Computed values

crystal; symmetry; case; method; remark; result; experimental value
C₂₄H₁₆; P2₁, #4; under 4 GPa; rVV10; without LO-TO splitting; ω_max(Γ) 3179 1/cm; -
Ni₂In₃; P3̄m1, #164; -; r2SCAN meta-GGA; -; volume per atom 17.6 Å^3/atom; volume = 17.65 Å³/atom (diffraction)
CO₂; P4₂/mnm, #136; -; HSE06+D3; doubtful: two programs disagree under rVV10; unit-cell edge length a 4.344 Å; -
Sc₆AsP₄Bi; C2/m, #12; -; MGGAC; -; electronic DOS in a window of about ±0.4 eV centered on the Fermi energy 0.120 states/eV per atom; -
W₄Se₅Te₃; Cm, #8; -; rev-vdW-DF2; doubtful; electron effective mass 0.48 m0; -
La₄PtO₈; Cmmm, #65; lattice parameters set to La₄NiO₈ values; DD-r²SCANH; -; theoretical minimum vertical band gap 3.975 eV; -
NaYIn₂I₆; R3, #146; -; r²SCANh; -; theoretical minimum vertical band gap 3.652 eV; -
C₂₆H₂₈N₄O₂; P2₁/c, #14; -; PET-OMat-S+D3(BJ) (machine-learned potential); without LO-TO splitting; ω_max(Γ) 3130 1/cm; -